La3YSc2O6 [C2/m] (-1% uniaxial strain along [001]) was studied in r²SCAN, where its calculated band gap equals 0.00 eV.
Within GGA-PBEsol, Ti5Cd3 [Cmmm] (on the lattice of Ti5In3) is found to have a calculated band gap of 0.00 eV.
Within HSE, W2SO5 [P4mm] is found to have a calculated band gap of 1.64 eV.
Within HSE06+D3(BJ), Ge$_3$SSe$_3$Te$_2$ [No. 156] (-3.6% biaxial strain in the (0001) plane, other dimensions held) is found to have a calculated band gap of 0.00 eV.
Within HSE12, AsLi$_3$SSe$_3$ [No. 8] (Cm order with 50% unlike pairs) is found to have a calculated band gap of 2.89 eV.
Within GW (G₀W₀@r²SCAN), enargite-type copper selenophosphate (+1% uniaxial strain along [100]) (remark: doubtful: the result may owe much to the strain of another method's geometry) is found to have a calculated band gap of 0.62 eV. In experiments on unstrained Cu3PSe4 (Pmn21), the band gap is 1.35 eV (optical band gap).
ordered Si$_{2.5}$Ge$_{1.5}$C [No. 160] was studied in HSE, where its calculated band gap equals 0.00 eV.
Cd$_6$S$_2$SeTe$_3$ [No. 8] was studied in MS2, where its calculated band gap equals 0.71 eV.